BiInO3 (space group Pnma) by r2SCAN => V/N 14 Å3/atom; vs lab value: volume 13.99 Å³/atom (diffraction)
Cs2Pt3Te4 (space group Fmmm) by HSEsol => theoretical band gap 1.8 eV
Ti2Rh5Si (space group Pbam), Ta substituting for Ti, 25% Ta by LAK => DOS within ~0.4 eV of E_F 0.318 states/eV per atom
HfPd4Au4 (space group I4/mmm), (001) surface, 7.8 Å film by r2SCAN => average nearest-neighbor distance ⟨d_NN⟩ 2.703 Å, height difference between the highest and lowest nuclei in the film 5.860 Å, separation of the closest pair of atoms 2.589 Å
Ba2O22Ti13 (space group Cmce), C_O (site 5 of 7), 1/44 substitution by LDA => theoretical energy gap between occupied and unoccupied states 0.000 eV
Cs5AuAs2 (space group R-3m), (11-20) surface, 15.3 Å film by HSE06 => EA 1.6 eV
Fe2Pt3V (space group P4/mmm) by PET-OMat-S (machine-learned potential) => lowest Γ-point phonon frequency excluding acoustic modes (imaginary reported as negative) 61.02 1/cm
As4Ga3In (space group Pm), Hg_Ga (site 1 of 3), 1/12 substitution by r2SCAN+D3(BJ) => ΔE_sub 1.6 eV
Cr4Mo2V3 (space group P-3m1) by N12 => DOS within ~0.2 eV of E_F 0.615 states/eV per atom
IrNb4Pd3Si4 (space group Pm), C_i⁰, 24-atom supercell by PBEsol => DOS within ~0.4 eV of E_F 0.532 states/eV per atom
CsS2Tm (space group R-3m), (11-20) face, 4.0 Å thin film by HSE06 => net magnetic moment μ 0.5 Bohr magnetons per atom
Sr8BiSb3O2 (space group Amm2) by MS-PBEl => harmonic mean of the directional hole effective masses 0.294 mₑ